DFT results

Calculations on a sheet of Ga4SeS3 (Cm) (1 layer) with PBEsol+D3 (remark: doubtful) yield an electron affinity of 3.53 eV.

With PBEsol+D3(BJ), we obtain for a free-standing 2D crystal of ordered GaTe<sub>0.5</sub>Se<sub>0.5</sub> (No. 156) (3L) a computed direct gap E<sub>g</sub>,dir of 0.770 eV. In the lab, GaTe0.5Se0.5 (alloy, monoclinic, C2/m) shows a band gap of 1.8 eV (nanostructure, photoluminescence).

Calculations on V substituting for Mo (next to 8 Al and 4 Cu) in Mo2CuAl5 (P4/mmm) (25% V) with DFT (PBE) (remark: doubtful) yield a DOS within ~0.4 eV of E<sub>F</sub> of 0.312 states/eV per atom.

Calculations on the (111) surface of delta-TiH2 (Fm-3m) (17.9 Å film) with SevenNet-l3i5 (machine-learned potential) yield a surface energy per unit area of 0.84 J m-2.

Calculations on a (001) slab of In (indium) (No. 229) (5.6 Å slab) with PET-MAD-S 1.6 (machine-learned potential) yield a surface energy per unit area of 0.47 J m-2. In the lab, In (I4/mmm) shows a mean surface energy of 0.63 J/m² (generally measured just below the melting point).

With PET-MAD-S 1.6 (machine-learned potential), we obtain for RbKBa6 (P-6m2) a bulk modulus B of 5 GPa.

With DFT (PBE), we obtain for a free-standing 2D crystal of SnSiTe (No. 129) (1-layer slab) a DOS within ~0.2 eV of E<sub>F</sub> of 0.447 states/eV per atom.

Calculations on ordered Hf<sub>0.5</sub>Ti<sub>0.5</sub>Si(010) surface (No. 26) (15.3 Å slab) with DFT (PBEsol) yield a mean NN distance of 2.502 Å, an extent of the slab's atomic coordinates along the surface normal of 14.35 Å and a shortest interatomic distance d<sub>min</sub> of 2.374 Å.